{"compound": "tetragonal SnLa2O", "space_group": "#129", "method": "r2SCAN+rVV10", "formation energy per atom [eV per atom]": -2.12}
{"compound": "rhombohedral Al6C3N2", "space_group": "#166", "method": "r2SCAN meta-GGA", "elastic shear modulus [GPa]": 128, "modulus of elasticity in tension [GPa]": 311}
{"compound": "monoclinic SnBeAsP", "space_group": "#9", "system": "(0 1 0) surface", "method": "r2SCAN+rVV10", "γ_surf [J/m2]": 1.04}
{"compound": "hexagonal Pd7B3", "space_group": "#186", "system": "(21-31) surface", "method": "RPBE", "γ_surf [J/m2]": 1.20}
{"compound": "famatinite Cu3SbS4", "space_group": "I-42m", "system": "(112) surface", "method": "RPBE", "γ_surf [J/m2]": 0.13}
{"compound": "Y5Si4", "space_group": "Pnma", "method": "r2SCAN meta-GGA", "atomic volume [A^3/atom]": 23.6}
{"compound": "K2PtAs2", "space_group": "Cmcm", "method": "r2SCAN, harmonic", "min ω_opt(Γ) (r2SCAN, < 0 if imaginary) [1/cm]": 25, "largest vibrational wavenumber at the Brillouin-zone centre (r2SCAN, LO shift omitted) [1/cm]": 290, "lowest cell-doubling phonon frequency (r2SCAN, negative if imaginary) [1/cm]": 23, "largest imaginary phonon frequency (r2SCAN, given as negative, 0 if none) [1/cm]": 0, "r²SCAN maximum phonon frequency ω_max [1/cm]": 291, "average phonon frequency (r2SCAN) [1/cm]": 117}
{"compound": "tetragonal ordered CdTe0.75Se0.25", "space_group": "#121", "method": "HSE06 hybrid DFT", "theoretical band gap E_g [eV]": 1.49}
{"compound": "Li2CdGeS4", "space_group": "Pmn21", "system": "(010) surface, atoms: as cut", "method": "r2SCAN+rVV10", "E_vac − E_VBM (semilocal DFT) [eV]": 5.74, "CBM depth below vacuum (semi-local functional) [eV]": 2.90}
{"compound": "tetragonal Al16Pb7AgTe32", "space_group": "#97", "method": "HSEsol", "magnetic moment [Bohr magnetons per atom]": 0.00}
{"compound": "monoclinic HfTe4", "space_group": "#11", "method": "r2SCAN meta-GGA", "D_calc [g/cc]": 6.44, "formation energy ΔE_cp relative to the most competing phases [meV per atom]": 27, "cohesive energy [eV per atom]": 3.67}
{"compound": "hexagonal Bi2Ge3O9", "space_group": "#176", "method": "DD-RSH-CAM with spin-orbit coupling", "theoretical lowest direct band-to-band transition energy minus band gap in DD-RSH-CAM [eV]": 0.00}
{"compound": "tetragonal Zr3GeO8", "space_group": "#121", "system": "(1 0 0) surface", "method": "r2SCAN meta-GGA", "γ_surf [J/m2]": 1.57}
{"compound": "Aurivillius-phase Ta2Bi2CaO9", "space_group": "#36", "method": "r2SCAN meta-GGA", "atomic volume [A^3/atom]": 13.4, "experiment": "volume = 13.21 Å³/atom (diffraction)"}
{"compound": "Ag24SeS7F8", "space_group": "R3", "method": "r2SCAN meta-GGA", "atomic volume [A^3/atom]": 17.9}
{"compound": "orthorhombic TaZr15O32", "space_group": "#23", "method": "HSE06 hybrid DFT", "theoretical band gap E_g [eV]": 1.41}
{"compound": "tetragonal CuBaSi2O6", "space_group": "#139", "system": "(0 0 1) surface", "method": "r2SCAN meta-GGA", "r2SCAN molecular adsorption energy of H2 [eV]": -0.11}
{"compound": "olivine-type ScLiGeO4", "method": "r2SCAN meta-GGA", "K_0 [GPa]": 104}
{"compound": "mullite-type Mn2PrO5", "system": "(1 0 0) surface", "method": "r2SCAN+U", "remark": "with the H2O split", "adsorption energy E_ads of H2O on a surface metal or metalloid cation [eV]": -1.24, "E_ads(H2O) − E_ads(NH3) on a metal or metalloid ion [eV]": -0.16}
{"compound": "tetragonal RuNi2La4", "space_group": "#122", "system": "(1 0 1) surface, NSP calculation", "method": "r2SCAN+rVV10", "γ_surf [J/m2]": 0.89}
{"compound": "tetragonal In4La9", "space_group": "#87", "method": "r2SCAN meta-GGA", "atomic volume [A^3/atom]": 34.1}
{"compound": "Pd4Te3I4", "space_group": "P-1", "method": "HSE06+D3", "atomic volume [A^3/atom]": 28.4}
{"compound": "Nd8AlCr7O24", "space_group": "P-1", "method": "r2SCAN+U", "elastic shear modulus [GPa]": 101, "modulus of elasticity in tension [GPa]": 259}
{"compound": "Y3Ag3Ga8", "space_group": "Immm", "method": "GGA-PBEsol", "atomic volume [A^3/atom]": 18.3}